Computed values

According to r2SCAN+rVV10, with HSE06's ε∞, Ba3NiTa2O9 (barium nickel tantalum oxide) (P-3m1) has a static dielectric constant κ of 23.6. In experiments on Ba3NiTa2O9 (P-3m1), the static permittivity is 23 (perovskite, ceramic, microwave frequency).

According to PBE+D3, NbGdBa2O6 double perovskite (I4/m) has a static dielectric constant κ of 49.8. Experimentally, it has a static permittivity of 40 (Hakki-Coleman resonator).

According to r2SCAN, rock salt LiCl has a static dielectric constant κ of 12.3. In the lab, it shows a static permittivity of 11.95.

According to BLYP, wurtzite ZnS has a static dielectric constant κ of 9.9. Measurements on ZnS (phase not stated) find a static permittivity of 8.37 (single crystal, eps11 component).

At the HSE06+D3 level, Y3Ga5O12 (Ia-3d) shows a static dielectric constant κ of 11.9. Experimentally, it has a static permittivity of 11.56 (ceramic, microwave frequency).

At the PBE+D3 level, cubic Mg2Ge shows a static dielectric constant κ of 22.4. In experiments on it, the static permittivity is 21.7.

At the PBE0 level, double perovskite TaAlCa2O6 shows a static dielectric constant κ of 21.7. When Ca(Al0.5Ta0.5)O3 (alloy, perovskite, P21/c) is measured, the static permittivity is 20 (ceramic, microwave frequency).

According to BLYP, chalcostibite CuSbS2 has a static dielectric constant κ of 19.1. Measurements on it find a static permittivity of 100 (295 K, at 10 GHz, along chain axis).

According to r2SCAN+D3, tetragonal BaO2 has a static dielectric constant κ of 13.4. Experiment gives it a static permittivity of 10.7 (C11, at 2 MHz).

According to PBE+D3, wolframite-type MnMoO4 (P2/c) (remark: D3 may have made this false) has a static dielectric constant κ of 27.4. Experiment gives MnMoO4 (C2/m) a static permittivity of 9.32 (polycrystal, 97% dense, microwave dielectric measurement).

At the PBEsol level, fergusonite LaNbO4 (C2/c) shows a static dielectric constant κ of 23.9. As measured, it has a static permittivity of 20 (ceramic, at microwave frequency).

At the PBE level, rock-salt SrS (Fm-3m) shows a static dielectric constant κ of 11.9. In the lab, it shows a static permittivity of 9.4.

According to revPBE+D3, Sr5Nb4O15 (strontium niobium oxide) (P-3c1) has a static dielectric constant κ of 72.4. Experiment gives it a static permittivity of 40 (polycrystal, 93% dense, microwave resonator).

At the r2SCAN+rVV10 level, NdScO3 (neodymium scandium oxide) (Pnma) shows a static dielectric constant κ of 23.0. Experiment gives it a static permittivity of 27 (polycrystal, 298 K).

At the PBE+D3 level, tetragonal MoSrO4 shows a static dielectric constant κ of 9.9. When it is measured, the static permittivity is 9.49 (ceramic, microwave frequency).

According to revPBE+D3, tarapacaite (CrK2O4) has a static dielectric constant κ of 7.8. As measured, it has a static permittivity of 7.3 (293 K).

At the PBE level, chalcopyrite SnZnP2 shows a static dielectric constant κ of 15.0. Experiment gives it a static permittivity of 10 (chalcopyrite, 300 K).

At the revPBE+D3 level, zinc blende CuI shows a static dielectric constant κ of 7.3. Measurements on it find a static permittivity of 6.5 (experimental value quoted from Hanson et al.).

At the r2SCAN+rVV10 level, Mg2Si (Fm-3m) shows a static dielectric constant κ of 19.5. As measured, it has a static permittivity of 18.8.

At the r2SCAN, with HSE06's ε∞ level, CuSr2O2Cl2 (I4/mmm) shows a static dielectric constant κ of 9.6. In experiments on it, the static permittivity is 8.3 (quoted experimental value).

At the RPBE level, rock salt NaCl shows a static dielectric constant κ of 7.7. As measured, NaCl (Fm-3m) has a static permittivity of 5.9.

According to revPBE, spinel Cr2CdO4 (Fd-3m) has a static dielectric constant κ of 12.3.

At the r2SCAN, with HSE06's ε∞ level, LiFePO4 (Pnma) shows a static dielectric constant κ of 8.3.

According to HSE06+D3, cubic SrF2 (Fm-3m) has a static dielectric constant κ of 6.7. As measured, SrF2 (Fm-3m) has a static permittivity of 6.3 (fluorite, 200 K).